tetragonal Cs$_{2}$TeBr$_{5}$Cl in I4mm, No. 107 by DFT-PBEsol (remark: doubtful) → hole conductivity effective mass (directional harmonic mean) 1.395 m₀
orthorhombic W$_{3}$Mo$_{5}$ in Pmmm, No. 47, niobium-for-tungsten substitution (next to 6 Mo and 2 W), x_Nb = 16.7% by DFT-PBE → unit-cell parameter a 3.177 Å, lattice parameter b 4.484 Å, c lattice constant 9.003 Å, mean dopant-site bond length (CN = 8) 2.760 Å, relative change in volume per atom 0.496 %
TiGe2O6 in C2, (001) surface, 17.6 Å film by DFT-PBE → surface energy per unit area 0.43 J/m^2
rhombohedral antimony, (11-20) surface, d$_{slab}$ = 10.9 Å by PBE+D4 (remark: doubtful: it includes the strain energy of another functional's geometry) → surface energy per unit area 0.64 J/m^2
Cd2In2O5 in P-3m1 by PBE+D3(BJ) → average volume per atom 13.4 Å³/atom
VNbSe4 in Cmmm, (100) surface, 13.0 Å film by DFT (LDA) → electronic DOS in a window of about ±0.2 eV centered on the Fermi energy 0.792 states/eV per atom, spin polarization P close to the Fermi level 2.85 %, largest single-site spin moment (m$_{max}$) 0.462 μB
WMo$_{2}$S$_{4}$Se$_{2}$, two-dimensional structure by DFT-HSE06 → calculated electronic band gap 2.29 eV
LaI in P63/mmc, (11-20) surface, 9.9 Å film by DFT-PBE → surface energy per unit area 0.56 J/m^2
niobium disulphide, neutral missing sulfur atom in a sheet, calculated in a cell of 36 atoms by DFT-PBE → vacuum work function 5.86 eV
L10 NiCu, neutral antisite nickel on the copper sublattice, in the nickel-rich limit, using a cell of 32 atoms by DFT-PBEsol → formation energy 0.05 eV
tetragonal Lu$_{2}$Pd$_{2}$Pb in P4/mbm, No. 127, (1 0 0) surface, d$_{slab}$ = 11.5 Å by DFT-PBEsol → electronic DOS in a window of about ±0.2 eV centered on the Fermi energy 0.507 states/eV per atom
trigonal TaVC in P3m1, No. 156, (11-20) surface, d$_{slab}$ = 4.5 Å by DFT-PBEsol → electronic DOS in a window of about ±0.2 eV centered on the Fermi energy 0.927 states/eV per atom
tetragonal MgPbO$_{2}$ in P4mm, No. 99, two-dimensional structure, 1L by HSE06@PBE → calculated electronic band gap 3.82 eV
CuPt-ordered Ga$_{2}$AsSb, (11-20) surface, d$_{slab}$ = 4.2 Å by DFT-PBEsol → E$_{vac}$ − E$_{CBM}$ 3.83 eV
ScIn2Cu3O6 in C2/m by DFT (LDA) (remark: doubtful) → hole conductivity effective mass (directional harmonic mean) 3.456 m₀
Ni3S4 in I41/amd, Cu substituting for Ni (4-fold site), 1 in 12 by DFT-r2SCAN → electronic DOS in a window of about ±0.4 eV centered on the Fermi energy 0.584 states/eV per atom
trigonal CdHg$_{2}$Se$_{3}$ in P3m1, No. 156, (11-20) surface, d$_{slab}$ = 6.5 Å by DFT-PBEsol → mean nearest-neighbor separation 2.603 Å, z$_{max}$ − z$_{min}$ of the slab's atomic positions 4.722 Å, shortest interatomic distance 2.579 Å
Ga4TeSe3 in P3m1, neutral Se vacancy (site 1 of 3), 32-atom cell, from the pure elements by DFT-PBEsol (remark: doubtful: it includes the strain energy of another functional's geometry) → formation energy 3.04 eV
CsMgBr3 in P63/mmc by DFT-PBE → E$_{form}$ -1.93 eV/atom
beta-silicon carbide by SCAN → average volume per atom 10.4 Å³/atom [lab value: volume = 10.35 Å³/atom (diffraction)]
orthorhombic Li$_{4}$C$_{2}$PN$_{3}$ in Amm2, No. 38 by DFT-PBEsol → mixing energy relative to Li$_{2}$CN$_{2}$ and Li$_{2}$CP$_{2}$ in the I4/mmm structure 52.01 meV per atom
monoclinic ZnPS$_{3}$ in C2/m, No. 12, two-dimensional structure, 2L by PBE+D3(BJ) → energy of cleavage 0.33 J/m^2
hexagonal WTiSe$_{4}$ in P-6m2, No. 187 by DFT-PBE → electronic DOS in a window of about ±0.4 eV centered on the Fermi energy 0.299 states/eV per atom
tetragonal SnTiO$_{4}$ in I4$_{1}$md, No. 109, (1 1 0) surface, d$_{slab}$ = 4.7 Å by rVV10 (remark: doubtful: it includes the strain energy of another functional's geometry) → surface energy per unit area 1.13 J/m^2
rhombohedral potassium chromium disulfide in R-3m, No. 166, (11-20) surface, d$_{slab}$ = 7.2 Å by PW91 → E$_{vac}$ − E$_{CBM}$ 3.22 eV
vysotskite (PdS) in P42/m by DFT-r2SCAN → unit-cell parameter a 6.473 Å, c lattice constant 6.634 Å [lab value: a = 6.43, c = 6.63 Å (tetragonal)]
tetragonal ScInAl$_{2}$N$_{4}$ in I-4, No. 82, neutral missing scandium atom, 32-atom host supercell, chemical potentials taken from the elemental phases by DFT-PBEsol → formation energy 9.13 eV
rhombohedral lithium antimonate in R-3, No. 148, (11-20) surface, d$_{slab}$ = 7.8 Å by DFT-HSE06 → calculated minimum direct band gap 3.811 eV
rhombohedral B$_{2}$NP in R3m, No. 160 by SevenNet-0 (machine-learned potential) → G$_{H}$ 77.82 GPa, E$_{VRH}$ 211.4 GPa, c$_{11}$ 379.0 GPa, c$_{12}$ 298.3 GPa, c$_{13}$ 96.60 GPa, c$_{33}$ 504.2 GPa
orthorhombic ZrVB$_{4}$ in Immm, No. 71 by MACE-MPA-0 (machine-learned potential) → polycrystalline transverse sound velocity 6.079 km/s, Debye temperature Θ$_{D}$ from the average sound velocity 951.1 K
hexagonal hafnium mononitride in P6$_{3}$/mmc, No. 194, (10-10) surface, d$_{slab}$ = 13.6 Å by DFT-PBE → vacuum work function 3.84 eV [lab value: HfN (Fm-3m): work function = 3.7 eV]
monoclinic Ge$_{3}$Si$_{3}$N$_{8}$ in Pm, No. 6, aluminum-for-silicon substitution (site 2 of 3), sublattice concentration 1/6 by DFT-PBEsol (remark: doubtful: the moment doesn't fit the electron count, so bands are partly filled on this k-mesh) → net μ$_{spin}$ per cell 0.619 μB, largest single-site spin moment (m$_{max}$) 0.164 μB